First-principles data

manganese ditelluride (C2/m, No. 12) by rev-vdW-DF2 => volume per atom 25.1 Å^3/atom; vs experimental value: MnTe2 (Pa-3): volume 27.89 Å³/atom (diffraction)
AgPt$_{2}$Fe (P4/mmm, No. 123) by N12 => density of states N(E) averaged over approximately E$_{F}$ ± 0.2 eV 0.669 states/eV per atom, average v$_{F}$ 4.985 10⁵ m/s, spin polarization near E$_{F}$ -35.94 %, maximum atom-resolved spin moment 2.792 μB, magnetocrystalline anisotropy K per atom (K > 0 for an easy axis) 0.765 meV per atom, K$_{MCA}$ (> 0 for an easy axis) 8.345 MJ/m³
CoPdAu2Sn4 (C2/m) by SevenNet-l3i5 (machine-learned potential) (remark: without LO-TO splitting) => maximum zone-center phonon frequency (no LO-TO splitting) 176 cm-1
manganese monoselenide (Cmcm, No. 63) by r2SCAN (remark: not the ground state) => volume per atom 20.7 Å^3/atom; vs experimental value: MnSe (P63mc): volume 24.70 Å³/atom (diffraction)
Ga$_{4}$InAlPd$_{2}$La$_{2}$ (Pmm2, No. 25) by HSE06 (remark: without LO-TO splitting) => maximum zone-center phonon frequency (no LO-TO splitting) 293 cm-1
Pb$_{2}$HfMgO$_{6}$ (F-43m, No. 216) by r²SCAN+rVV10 => electron band mass 0.41 m_0
dialuminum tritelluride (Imm2, No. 44) by r2SCAN => harmonic mean of the directional hole effective masses 0.707 m_0
ThNa$_{2}$Sb$_{2}$ (P-3m1, No. 164), shear strain of +2.25% between the [1-100] and [11-20] directions by PBEsol (remark: doubtful) => harmonic mean of the directional hole effective masses 0.384 m_0
TaMoCo5Pt (C2) by PBEsol => formation energy from the elements -0.24 eV/atom
copper germanium telluride (Immm, No. 71) by r2SCAN => volume per atom 22.1 Å^3/atom
MnGeO4 (C2/m) by HSE06 (remark: doubtful: it includes the strain energy of another functional's geometry) => formation energy from the elements -1.55 eV/atom
Mg$_{2}$Co$_{5}$Fe (I4/mmm, No. 139) by LDA => magnetic moment per atom 1.11 Bohr magnetons per atom
GeSn$_{3}$S$_{6}$Te$_{2}$ (P3m1, No. 156), shear strain of +3.38% between the [11-20] and [1-100] directions by HSE06+D3(BJ) (remark: doubtful: the average over energy may be far from the value at the Fermi level itself, and can even change the other way) => density of states N(E) averaged over approximately E$_{F}$ ± 0.4 eV 0.176 states/eV per atom
Hf$_{2}$CSe (P6$_{3}$/mmc, No. 194) by PBEsol => density of states N(E) averaged over approximately E$_{F}$ ± 0.2 eV 0.165 states/eV per atom, isotropic shear modulus μ (Hill approximation) 125.4 GPa, Young's modulus (Voigt–Reuss–Hill average) 304.5 GPa, elastic constant C$_{11}$ 318.9 GPa, elastic constant C$_{12}$ 88.18 GPa, elastic constant C$_{13}$ 112.8 GPa
PtRh$_{5}$ (Cmmm, No. 65) by HSE06 => calculated energy gap 0.00 eV
Tl2CdPbS4 (P4/nbm) by r2SCAN => E − E(I-42m ordering) 3.663 meV per atom